Calculated properties

zircon-type YVO₄ | vdW-DF3-opt2 | ΔE_f: -3.24 eV per atom
wurtzite AlN in P63mc | PBE+D3 | ΔE_f: -1.46 eV per atom [experiment: formation enthalpy = -318 kJ/mol (hexagonal, 298.15 K)]
Sn₄As₃ in R-3m, rhombohedral | HSE06 | ΔE_f: -0.03 eV per atom
stannite Cu₂CdSnSe₄ in I-42m, tetragonal | r²SCAN | ΔE_f: -0.45 eV per atom
CsLiSO₄ in Pnma, orthorhombic | r2SCAN0 | ΔE_f: -2.10 eV per atom
CuP₂ in P2₁/c, monoclinic | r2SCAN+rVV10 | ΔE_f: -0.17 eV per atom [experiment: formation enthalpy = -29 kcal/mol (298 K)]
perovskite KCoF₃ in Pm-3m, cubic | r²SCAN | ΔE_f: -2.63 eV per atom
orthorhombic BaBr₂ in Pnma, orthorhombic | RPBE | ΔE_f: -2.20 eV per atom [experiment: formation enthalpy = -751 kJ/mol (orthorhombic)]
cubic SiB₆ | PBE+D3 (remark: D3 may have made this false) | ΔE_f: 0.45 eV per atom [experiment: SiB6 (phase not stated): formation enthalpy = -122 kJ/mol]
TbInO₃ in P6₃cm, hexagonal | PBE | ΔE_f: -2.56 eV per atom
trirutile NiTa₂O₆ | vdW-DF2 | ΔE_f: -2.73 eV per atom
NdPO₄ in P2₁/c, monoclinic | optB86b-vdW | ΔE_f: -3.14 eV per atom [experiment: formation enthalpy = -1965 kJ/mol (monazite, powder, 298.15 K, high temperature drop solution calorimetry)]
Ba₂BiFeS₅ in Pnma, orthorhombic | HSE06, corrected for spin-orbit coupling | ΔE_f: -1.36 eV per atom
K₄Ge(P₂S₆)₂ in C2/c, monoclinic | r2SCAN+rVV10 | ΔE_f: -0.79 eV per atom
alpha-MoO3 in Pnma | r2SCAN+D3 (remark: D3 may have made this false) | ΔE_f: -2.04 eV per atom [experiment: formation enthalpy = -745.2 kJ/mol (molybdite, 298 K)]
Pb₅Ge₃O₁₁ in P3, trigonal | r2SCANh | ΔE_f: -1.56 eV per atom
potassium blue bronze (K₃Mo₁₀O₃₀) | PBE+U | ΔE_f: -2.01 eV per atom
monoclinic ZrO₂ in P2₁/c, monoclinic | PBE+D3 | ΔE_f: -3.48 eV per atom [experiment: formation enthalpy = -263.04 kcal/mol, or -3.8022 eV/atom (α, monoclinic, single crystal, 298.15 K)]
K₃Ta₂AsS₁₁ in Cc, monoclinic | HSE06 | ΔE_f: -0.93 eV per atom
nickelphosphide (Ni₃P) | r2SCAN-L | ΔE_f: -0.37 eV per atom [experiment: formation enthalpy = -0.544 eV/atom (298 K)]
Gd4GaSbS9 in Aea2 | LDA | ΔE_f: -1.65 eV per atom
σ-Ta₂Al in P4₂/mnm, tetragonal | optB86b-vdW | ΔE_f: -0.24 eV per atom [experiment: formation enthalpy = -34.2 kJ/mol, or -0.118 eV/atom (298 K, Knudsen effusion mass spectrometry)]
TaCl₅ in C2/m, monoclinic | LAK | ΔE_f: -1.71 eV per atom [experiment: formation enthalpy = -859 kJ/mol, or -1.484 eV/atom (monoclinic, 298 K)]
reedmergnerite (NaSi₃BO₈) | revTPSS | ΔE_f: -2.67 eV per atom